As measured, MgTe (P63mc) has a band gap of 3.49 eV (β, wurtzite, direct). Within HSE06 hybrid DFT, wurtzite MgTe is found to have a computed minimum vertical gap between the valence and conduction bands of 3.37 eV.

As measured, CuCl2 (monoclinic layered, C2/m) has an ordered moment of 0.5 μB (for Cu, 2 K, neutron powder diffraction). Within r2SCAN+U, CuCl$_{2}$ in I$\bar{4}$2d is found to have a largest local moment of 0.58 μB, a saturation magnetisation μ_0M_s of 0.00 T and an energetic preference for ferromagnetism over the lowest-lying alternative ordering of -22 meV per magnetic atom.

CsFeO$_{2}$ in P2$_{1}$ was studied in r2SCAN meta-GGA, where its V/N equals 20 Å3/atom.

Ti$_{2}$V$_{5}$Al in P4/mmm (element: Al, hole: whole) was studied in r2SCAN, with a whole hole (remark: may be 1 to 2 eV off in a magnet with no gap), where its first inflection point of the Al K-edge with a full core hole equals 1558.7 eV, its position of the first Al K-edge XANES peak (full core hole) equals 1566.2 eV and its Al K-edge XANES main peak position with a full core hole equals 1566.2 eV.

Within r2SCAN meta-GGA, SrWBS$_{5}$ in P1 is found to have a mass density of 4.15 g cm⁻³, an energy above the convex hull of competing phases of 81 meV per atom and an E$_{coh}$ of 4.90 eV/atom.

When OsSbTe (P21/c) is measured, the density is 10.96 g/cm³ (arsenopyrite type, 298 K, X-ray density). Within r2SCAN+rVV10, OsSbTe in P2$_{1}$/c is found to have a mass density of 10.88 g cm⁻³, an energy above the convex hull of competing phases of -15 meV per atom and an E$_{coh}$ of 4.77 eV/atom.

colquiriite-type LiCaFeF$_{6}$ was studied in HSE06 hybrid DFT, where its magnetic moment equals 0.0 μB per atom.

Within r2SCAN meta-GGA, Mn$_{8}$Si in P1 is found to have a magnetic moment of 0.0 μB per atom.